According to PET-MAD-S 1.6+D3(BJ) (machine-learned potential), HgZnAsI (space group P3m1) (remark: without LO-TO splitting) has a maximum zone-center phonon frequency (no LO-TO splitting) of 249 cm-1. At the LDA level, B2 NiAl (uniaxial strain ε = -1% along [111]) (remark: without LO-TO splitting) shows a maximum zone-center phonon frequency (no LO-TO splitting) of 335 cm-1. In the lab, PtO2 (P-3m1) shows a highest zone-centre phonon of 560 cm⁻¹ (α, Eg, highest of Raman-active modes only, Raman scattering). According to rVV10, alpha-PtO2 (space group #164) (remark: without LO-TO splitting) has a maximum zone-center phonon frequency (no LO-TO splitting) of 538 cm-1. Experimentally, unstrained Sb (rhombohedral beta-phase (grey arsenic type), R-3m) has a highest zone-centre phonon of 149.2 cm⁻¹ (Raman spectroscopy). At the GGA-PBE level, rhombohedral Sb (space group R-3m) (-2.25% uniaxial strain along [1-100], other dimensions held) (remark: without LO-TO splitting) shows a maximum zone-center phonon frequency (no LO-TO splitting) of 146 cm-1.